First-principles data

r²SCAN+rVV10 predicts that the intermetallic Hf2Au3Cu (110) surface [P4mm] (4.9 Å thick film) has a work function Φ of 4.5 eV.

LDA gives the intermetallic Ca2Ag3In2 (100) surface [C2/m] (15.3 Å thick film) a work function Φ of 3.1 eV.

r²SCAN+SOC predicts that the (11-20) facet of barium platinum silicide (Ba2PtSi) [R3m] (8.6 Å thick film) has a work function Φ of 2.3 eV.

TM gives the (010) surface of SrPt2InSb [P21/m] (9.0 Å film) a work function Φ of 3.8 eV.

LDA gives the (11-20) surface of CaSn2 [R-3m] (8.8 Å film) a work function Φ of 3.7 eV.

r²SCAN+SOC gives the (010) facet of rhodium platinum germanide (RhPtGe2) [Pmn21] (16.6 Å thick film) a work function Φ of 4.8 eV.

HSE06 predicts that a (001)-cut slab of zirconium selenide (Zr3Se4) (roughly 12 Å in thickness, outermost Se sites occupied by Te) has a work function Φ of 4.7 eV.

r²SCAN predicts that the (010) facet of titanium molybdenum carbide (Ti3MoC4) [C2/m] (6.1 Å thick film) has a work function Φ of 4.0 eV.

r²SCAN gives the (100) facet of calcium hafnium tantalum nitride (Ca3Hf2TaN6) [C2/m] (13.9 Å thick film) a work function Φ of 1.7 eV.

r²SCAN gives the (110) surface of Sr5CaZn4 [P4/mmm] (5.4 Å film) a work function Φ of 2.6 eV.

LDA gives the intermetallic Ti2Ru3Ni2Al3 (110) surface [C2/m] (8.0 Å thick film) a work function Φ of 4.7 eV.

r²SCAN+D3(BJ) gives the bcc V (111) surface (7.7 Å thick film) a work function Φ of 3.7 eV. Measurements on V (Im-3m) find a work function of 4.3 eV.

mTASK predicts that the (100) facet of scandium nickel phosphide (ScNi2P2) [I4/mmm] (7.4 Å thick film) has a work function Φ of 3.7 eV.

SCAN+rVV10 predicts that the (001) facet of hafnium tantalum carbide (Hf2Ta2C3) [C2/m] (5.3 Å thick film) has a work function Φ of 4.0 eV.

HISS predicts that a (11-20)-cut slab of intermetallic Ru2Co2NiAl5 (about 8 Å thick, orientation given in the ordered crystal's axes, with gallium in place of the outermost aluminum) has a work function Φ of 4.8 eV.

HSE06 predicts that the (001) surface of Pt7Ag5 [C2/m] (20.6 Å film) has a work function Φ of 5.2 eV.

r²SCAN+rVV10 predicts that the intermetallic CoSn4 (001) surface [I41/acd] (11.5 Å thick film) has a work function Φ of 4.5 eV.

GGA-PBEsol predicts that the (100) surface of Nb2MnSi2 [P4/mbm] (9.5 Å film) (remark: not the ground state) has a work function Φ of 4.2 eV.

GGA-PBEsol gives the intermetallic Ta4IrCo (101) surface [P4/mcc] (3.9 Å thick film) a work function Φ of 4.3 eV.

HSE06 predicts that a Bi-on-Se substitution (Bi_Se) (next to 3 Pd) in a sheet of palladium tin selenide (PdSnSe3) (1 in every 12 substituted) (remark: doubtful) has a work function Φ of 5.6 eV.

rMS-RPBEl predicts that a (100)-cut slab of tantalum gallium carbide (Ta4Ga2C) (ca. 7 Å thick, in the ordered crystal's own setting) has a work function Φ of 4.2 eV.

HSE06 predicts that a (10-10)-cut slab of intermetallic Ca2Cu3 (roughly 11 Å in thickness, outermost Ca sites occupied by Eu) has a work function Φ of 2.8 eV.

rev-vdW-DF2 gives the (001) facet of magnesium rhodium germanide (MgRh4Ge6) [I-42m] (13.6 Å thick film) a work function Φ of 5.1 eV.

optPBE-vdW predicts that the (111) surface of Ni8N [Fm-3m] (4.1 Å film) has a work function Φ of 5.3 eV.